Formula	Symmetry	experimental value	Functional	Computed band gap [eV]
Sc5Pt2Te2	Cmce	-	DFT-r2SCAN	0.00
Fr2CaBr2Cl2	I4/mmm	-	DFT-HSE06	5.67
NaHgPS4	I-4	-	DFT-HSE06	3.32
LaNiRhSbAs	P4/nmm	-	DFT-HSE06	0.00
CsLiMoF6	C2	-	r2SCAN+U	2.15
Rb2TiCl4	I4/mmm	-	DFT-HSE06	2.60
AmI5	Cm	-	r2SCAN+rVV10	0.00
calcium magnesium metasilicate (CaMgSi2O6)	C2/c	-	GW (G0W0@r2SCAN)	8.04
AuSe4S2Br2	P-1	-	DFT-HSE06	0.98
La4Os6O19	I23	-	DFT-HSE06	0.40
FeNi3Rh	Cmcm	-	DFT-r2SCAN	0.00
BiCo2GaS6	P21/m	-	DFT-HSE06	1.15
K4ZnCl6	R-3c	-	DFT-HSE06	5.76
MoNi14Al	P4/mmm	-	DFT-r2SCAN	0.00
Tl2WCl2F4	C2/m	-	DFT-HSE06	2.45
Ba9Sn3N2	P-3m1	-	DFT-HSE06	0.00
La3ScSe6	Pnnm	-	DFT-HSE06	0.87
EuOsO4	P-1	-	DFT-r2SCAN	0.00
MgRh2Al2	P4/mbm	-	DFT-r2SCAN	0.00
ordered SnSe0.75S0.25	Pm	SnSe0.75S0.25 (alloy, Pnma): band gap 0.99 eV (77 K)	DFT-HSE06	0.99
Ti3SIBr6	P3m1	-	DFT-HSE06	1.91
C15H11NO4S	P-1	-	DFT-HSE06	3.56
BaCaIrGa	R3m	-	r2SCAN+rVV10	0.00
TlTcCl4	P-1	-	DFT-HSE06	2.26